Compound; Space group; System; Method; Calculated Eg [eV]; lab value
CO2; Pa-3, #205; -; DFT (LDA); 6.80; -
Cr3Ru7; C2/m, #12; -; DFT (r2SCAN); 0.00; -
C10H4N2S2; P-1, #2; +0.5% biaxial strain in the (010) plane; MS2; 2.06; -
Sb8Se5STe6; Cm, #8; -1.5% uniaxial strain along [100]; r2SCAN+D3(BJ); 0.40; -
orthorhombic AgCNS; Pnnm; +3% biaxial strain in the (001) plane, other dimensions held; DFT (r2SCAN); 2.62; AgCNS (C2/c): band gap = 3.4 eV (powder, nanostructure, diffuse reflectance)
TiO; P-62m, #189; +1.5% biaxial strain in the (0001) plane; hybrid DFT (HSE06); 0.00; -
Ga2Al5P7; R3m, #160; -; hybrid DFT (HSE06); 2.13; -
Pd4Ag; R-3m, #166; -2% uniaxial strain along [11-20]; DFT (r2SCAN); 0.00; -